Calculated properties

rhombohedral InGa₅BP₇ [R3m] by GFN1-xTB (tight binding) => volume 21.4 Å³ per atom
tetragonal AgBiF₄ [I4₁/amd], ε_biax = +2.4% in the (001) plane by r²SCAN+SOC => volume 15.5 Å³ per atom
orthorhombic CN₂OS₂ [P2₁2₁2₁] by rVV10 => volume 17.2 Å³ per atom
orthorhombic NbIrCuPt [Pmmm] by vdW-DF3-opt2 => volume 14.6 Å³ per atom
trigonal Fe₂Al₃ [P3̄m1] by HISS => volume 15.4 Å³ per atom
rhombohedral ReB₂ [R3̄m], ε_biax = +1.6% in the (101̄0) plane by PET-OMAD-S (machine-learned potential) => volume 9.0 Å³ per atom; vs measured: unstrained ReB2 (P63/mmc): volume = 9.08 Å³/atom (diffraction)
trigonal KLiBe₂Bi₂ [P3̄m1] by mBEEF => volume 23.3 Å³ per atom
cubic MgPtCuTl [F4̄3m] by DFT-HSE06 => volume 17.0 Å³ per atom
tetragonal Sr₂CaSbBr₂Cl [P4/mmm] by MS1 => volume 36.2 Å³ per atom
monoclinic Mg₃Hg₂O₅ [C2/m] by DFT-HSE06 => volume 11.4 Å³ per atom
LaZnSbN [R3m] by HSEsol+SOC => volume 22.4 Å³ per atom
orthorhombic TaAlB [Cmcm] by DFT-PBEsol (remark: doubtful: it relaxed to a cell whose proportions differ from the given one's by over 8%) => volume 12.4 Å³ per atom
KBiSe2 [R3m] by DFT-r2SCAN => volume 30.8 Å³ per atom; vs measured: KBiSe2 (R-3m): volume = 30.22 Å³/atom (298 K, diffraction)
cubic MnFe₇ [Fm3̄m] by DFT-HSE06 => volume 13.2 Å³ per atom
orthorhombic TaNb₂WP₄ [Pmm2] by OFR2 => volume 15.3 Å³ per atom
trigonal RbHgScF₆ [P312], uniaxial strain ∥ [112̄0]: -1.2% by DFT-r2SCAN => volume 19.2 Å³ per atom